Simulation summary

Compound  Symmetry  System  Theory  Remark  Result  expt.
Y6SbTe3S2(0 1 0) slab  C2/m  18.5 Å slab  r²SCAN+rVV10  -  surface energy σ 1.14 J/m^2  -
HfTa2Nb5N8  P1  neutral niobium-on-tantalum antisite defect (Nb_Ta) (site 1 of 2), 32 atoms per supercell  HSEsol  -  density of states N(E) averaged over approximately EF ± 0.4 eV 0.209 states/eV per atom  -
Mg2Zn4Se3Te3  Cm  neutral selenium vacancy (V_Se) (site 2 of 3), 36 atoms per supercell, pure elements as reference  hybrid DFT (HSE06)  -  defect formation energy 3.82 eV  -
NpFe2Si2  I4/mmm  -  PBEsol+SOC  -  magnetic moment per atom 0.42 μB per atom  -
Ag2Al(1 0 0) slab  C2/m  4.9 Å slab  DFT (PBEsol)  -  surface energy σ 1.15 J/m^2  -
clinoenstatite-type MgGeO3  -  -  hybrid DFT (HSE06)  -  calculated largest Eg near the Fermi energy 4.590 eV; calculated HOMO-LUMO energy gap ΔEHL 4.590 eV  MgGeO3 (Pbca): optical gap = 5.68 eV (polycrystal, 295 K, diffuse reflectance)
SrS3  Aea2  (010) surface, 12.1 Å film  HISS  -  EA 3.15 eV  -
ScInGa2O6  Imm2  -  r²SCAN+D3(BJ)  doubtful: it includes the strain energy of another functional's geometry  ΔHf -2.49 eV/atom  -
K2NaInP2  C2/c  -  HSEsol  -  calculated largest Eg near the Fermi energy 1.822 eV; calculated HOMO-LUMO energy gap ΔEHL 1.822 eV  -
Sc4Si3  I-43d  neutral Si vacancy, 28-atom cell, Si-rich  MS0  doubtful: it includes the strain energy of another functional's geometry  defect formation energy 2.38 eV  -
Al2Nb2C3  C2/m  -  DFT (PBEsol)  -  ΔHf -0.04 eV/atom  -
FeIr3  Pm-3m  Pt substituting for Ir, 16.7% Pt  BLYP  -  spin polarization near the Fermi level 13.92 %; total spin magnetic moment of the cell 6.723 μB  -
MgZn2Te3  I-4m2  neutral F interstitial, 30-atom cell, from the pure elements  DFT (r2SCAN)  -  defect formation energy -2.86 eV  -
chalcopyrite AgGaTe2  -  germanium replacing gallium (Ge_Ga), site fraction 1/8  DFT (PBEsol)  -  substitutional energy 1.21 eV  -
IrPd3Al4  R3  Ga substituting for Al (next to 6 Al, 2 Ir and 5 Pd), 1 in 16  DFT (LDA)  -  density of states N(E) averaged over approximately EF ± 0.4 eV 0.382 states/eV per atom  -
V3CoGaSe8  R3m  phosphorus replacing selenium (P_Se) (next to 1 Ga and 3 V), site fraction 1/16  HSE12  -  total spin magnetic moment of the cell 9 μB; largest atomic spin magnetic moment 1.764 μB  -
Ca4Ag2InGa(11-20) slab  R-3m  7.8 Å slab  DFT (r2SCAN)  -  surface energy σ 0.73 J/m^2  -
KMgAgSe2  C2/m  calcium replacing magnesium (Ca_Mg), site fraction 1/6  DFT (LDA)  -  calculated largest Eg near the Fermi energy 1.783 eV; calculated HOMO-LUMO energy gap ΔEHL 1.783 eV  -
CdHg2Zn2S5(11-20) slab  R3m  4.0 Å slab  DFT (r2SCAN)  -  surface energy σ 0.27 J/m^2  -
Ta4IrRuAl6  P-3m1  -  MACE-MPA-0 (machine-learned potential)  -  bulk modulus 187 GPa  -
Ba4GeP  Fddd  neutral germanium vacancy (V_Ge), 24 atoms per supercell  hybrid DFT (HSE06)  -  density of states N(E) averaged over approximately EF ± 0.4 eV 0.587 states/eV per atom  -
MgSn4Te5  C2/m  -  rev-vdW-DF2  -  calculated HOMO-LUMO energy gap ΔEHL 0.000 eV  -
beta-MoGe2  -  lead replacing germanium (Pb_Ge), site fraction 1/18  OFR2  doubtful: the average over energy may be far from the value at the Fermi level itself, and can even change the other way  density of states N(E) averaged over approximately EF ± 0.4 eV 0.251 states/eV per atom  -
Hf5Al11  P4mm  -  DFT (r2SCAN)  -  lattice constant a 4.043 angstrom; c 16.95 angstrom  -
Mo2STe3  C2/m  -  r²SCAN+rVV10  -  lattice constant a 28.48 angstrom; lattice parameter b 3.443 angstrom; c 5.952 angstrom; crystallographic density Dx 7.009 g/cm^3; average nearest-neighbor distance 2.563 angstrom; lattice parameter β (conventional cell) 99.93 degrees  -
UPS  P4/nmm  arsenic replacing sulfur (As_S), site fraction 1/8  DFT (PBEsol)  -  density of states N(E) averaged over approximately EF ± 0.4 eV 1.621 states/eV per atom; spin polarization near the Fermi level 59.34 %; total spin magnetic moment of the cell 14.62 μB; largest atomic spin magnetic moment 1.637 μB  -
LiCdBO3(1 1 0) slab  P-1  4.4 Å slab  DFT (r2SCAN)  -  ionization potential (IP) 5.44 eV  -
AuInTe2  P21  (100) surface, 6.8 Å film  DFT (PBEsol)  -  ionization potential (IP) 5.40 eV  -
Ba4Zn2In(10-11) slab  R-3m  9.8 Å slab  r²SCAN+SOC  -  density of states N(E) averaged over approximately EF ± 0.2 eV 0.807 states/eV per atom  -
In5Al3As4Sb4  R3m  -  HISS  -  calculated largest Eg near the Fermi energy 0.376 eV; calculated HOMO-LUMO energy gap ΔEHL 0.376 eV  -
Zr2Ru3PdSi3  Amm2  -  DFT (LDA)  -  density of states N(E) averaged over approximately EF ± 0.2 eV 0.684 states/eV per atom  -
GeSi2  P21/m  -  HISS  -  calculated smallest direct gap 1.486 eV  -